{"formula": "MgMn2SSe2", "sg": "Imm2", "xc": "PBEsol+SOC", "remark": "not the ground state", "net spin moment [μB per atom]": 1.67}
{"formula": "Co2Ag3Al3", "sg": "P4/mmm", "case": "under an applied pressure of 2.5 GPa", "xc": "vdW-DF-cx", "net spin moment [μB per atom]": 0.08}
{"formula": "VPd7", "sg": "Fm-3m", "xc": "DFT (LDA)", "net spin moment [μB per atom]": 0.10}
{"formula": "Co2GaGe", "sg": "Fm-3m", "case": "under uniaxial strain of +0.75% in the [111] direction", "xc": "SCAN", "net spin moment [μB per atom]": 0.36}
{"formula": "UPTe", "sg": "P4/nmm", "xc": "hybrid DFT (HSE06)", "remark": "doubtful: it relaxed to a cell whose proportions differ from the given one's by over 8%", "net spin moment [μB per atom]": 0.69, "experimental value": "UPTe (I4/mmm): saturation moment per atom = 0.4567 μB (5 K, spontaneous moment from easy-axis magnetisation)"}
{"formula": "CrNi6Sn", "sg": "P4/mmm", "case": "under uniaxial strain of +2% in the [001] direction", "xc": "DFT (PBEsol)", "net spin moment [μB per atom]": 0.23}
{"formula": "Mo2TiSe6", "sg": "P-31m", "case": "on the lattice of Zr2TiSe6", "xc": "r²SCAN+rVV10", "net spin moment [μB per atom]": 0.44}
{"formula": "PbMoF6", "sg": "P312", "case": "under uniaxial strain of -1.5% in the [0001] direction", "xc": "sX-LDA", "net spin moment [μB per atom]": 0.25}
{"formula": "VMo2TaSe8", "sg": "P3m1", "case": "under uniaxial strain of +0.75% in the [11-20] direction", "xc": "DFT (LDA)", "net spin moment [μB per atom]": 0.07}
{"formula": "V2Co3Ni", "sg": "C2", "xc": "SOGGA11", "net spin moment [μB per atom]": 0.28}
{"formula": "Ti6Co5Cu", "sg": "Immm", "xc": "BEEF-vdW", "net spin moment [μB per atom]": 0.28}
{"formula": "fcc elemental iron", "sg": "Fm-3m", "case": "under uniaxial strain of -1% in the [110] direction", "xc": "r²SCAN+SOC", "net spin moment [μB per atom]": 2.79, "experimental value": "Fe (fcc, Fm-3m): saturation moment per atom = 2.5 μB (film, metastable fcc, epitaxial, high-spin, lattice constant 3.65 A)"}
{"formula": "Co2InAg3Au4", "sg": "Amm2", "xc": "HISS", "remark": "not the ground state", "net spin moment [μB per atom]": 0.49}
{"formula": "FePtNi4", "sg": "Cmmm", "case": "(100) plane strained biaxially by +4.5%", "xc": "DFT (PBEsol)", "net spin moment [μB per atom]": 0.97}
{"formula": "Ni2AgCu5", "sg": "C2/m", "case": "+1% biaxial strain in the (010) plane", "xc": "DFT (PBEsol)", "net spin moment [μB per atom]": 0.01}
{"formula": "VFe3", "sg": "I4/mmm", "xc": "DFT (LDA)", "remark": "doubtful", "net spin moment [μB per atom]": 1.33}
{"formula": "Mn2CoGe", "sg": "F-43m", "case": "under an applied pressure of 4 GPa", "xc": "mBEEF", "remark": "doubtful: the run may have ended in a false, metastable or unconverged electronic or spin state", "net spin moment [μB per atom]": 1.99, "experimental value": "Mn2CoGe (F-43m) at ambient pressure: saturation moment per atom = 0.7475 μB (polycrystal, 5 K, SQUID)"}
{"formula": "Mg2MnSe3", "sg": "Imm2", "case": "under an applied pressure of 2 GPa", "xc": "hybrid DFT (HSE06)", "net spin moment [μB per atom]": 0.83}
{"formula": "FePd2Rh", "sg": "I-4m2", "xc": "v2-sregTM", "net spin moment [μB per atom]": 1.05}
{"formula": "FeIr6Cu", "sg": "P4/mmm", "case": "under uniaxial strain of -2.4% in the [110] direction", "xc": "DFT (r2SCAN)", "net spin moment [μB per atom]": 0.58}
{"formula": "MnCoFe2", "sg": "P4/mmm", "xc": "WC", "net spin moment [μB per atom]": 1.85}
{"formula": "C10H10FeN4O10", "sg": "P-1", "case": "under an applied pressure of 1.5 GPa", "xc": "rVV10", "net spin moment [μB per atom]": 0.11}
{"formula": "IrPt4Ni3", "sg": "I4/mmm", "xc": "DFT (LDA)", "net spin moment [μB per atom]": 0.18}
{"formula": "FeAg2CuO4", "sg": "P2/m", "case": "+6.75% shear deformation between [010] and [001]", "xc": "DFT (PBEsol)", "net spin moment [μB per atom]": 0.14}
{"formula": "CrAu4", "sg": "I4/m", "case": "↑↑ spin arrangement", "xc": "AM05+SOC", "net spin moment [μB per atom]": 0.73}
{"formula": "CoPt2Cu3", "sg": "Pmmm", "case": "(001) plane strained biaxially by +0.5%", "xc": "DFT (LDA)", "net spin moment [μB per atom]": 0.38}
{"formula": "URh2Si2", "sg": "Fmmm", "case": "+2.25% biaxial strain in the (110) plane", "xc": "DFT (PBEsol)", "net spin moment [μB per atom]": 0.00}
{"formula": "CuTa2O6", "sg": "P42/mnm", "xc": "WC", "net spin moment [μB per atom]": 0.11}
{"formula": "ordered Hf0.5Ti0.5TaO4", "sg": "P2/m", "xc": "SCAN", "net spin moment [μB per atom]": 0.16}
{"formula": "Ta2FeIr2CoAl2", "sg": "P-4m2", "xc": "AM05", "net spin moment [μB per atom]": 0.36}
{"formula": "PuIr3B2", "sg": "P6/mmm", "case": "(0001) plane strained biaxially by +2.4%, remaining dimensions unchanged", "xc": "HSE12s", "net spin moment [μB per atom]": 0.94}
{"formula": "WPt2Co", "sg": "Cmcm", "case": "in the unit cell of WRh2Co", "xc": "hybrid DFT (HSE06)", "net spin moment [μB per atom]": 0.59}